How well do first-principles methods describe MnNb4S8 (P63/mmc)?

Volume
- calculated, DFT (r2SCAN): 18.75 Å³/atom
- experiment: 18.39 Å³/atom (diffraction)

Net moment
- calculated, DFT (r2SCAN): 0.287 μB/atom
- experiment: 0.3231 μB (saturation moment per atom, 2H-NbS2 intercalate with 2a x 2a Mn superstructure, single crystal, 2 K, SQUID-VSM magnetometry)
- experiment: 0.323 μB/atom (at 2 K, by magnetometry, on a single crystal)